Simulation summary

At the phonons alone in r2SCAN, at 300 K level, Hf6C5 (hafnium carbide) (space group C2/m) shows a mean free path of electrons at 300 K in r2SCAN of 12.8 nm. At the a thermal average over PBEsol's bands (fitted to HSE06's, with spin-orbit coupling) level, BaAg2O2 (barium silver oxide) (space group I41/amd) shows a holes' conductivity mass on HSE06's bands of 1.802 mₑ. At the r2SCAN+U level, Bi2FeGaO6 (bismuth iron gallium oxide) (space group R3) shows a bulk modulus of 112 GPa. At the r2SCAN+U level, Al2V2O7 (aluminum vanadium oxide) (space group C2/c) shows a formation energy of -2.8 eV per atom. According to r²SCAN, LuB2C2 (space group P4/mbm) has a volume of 10 Å³ per atom. Measurements on it find a volume of 9.76 Å³/atom (diffraction). At the vdW-DF-cx level, alpha-ThSi2-type LaSi2 shows a volume of 21 Å³ per atom. According to vdW-DF-cx, TbAl2Si2 (terbium aluminum silicide) (space group P-3m1) has a volume of 20 Å³ per atom. As measured, it has a volume of 20.00 Å³/atom (diffraction). According to r²SCAN, the (11-20) surface plane of KSnAs (potassium tin arsenide) (space group P63mc) has a surface energy of 0.5 J/m².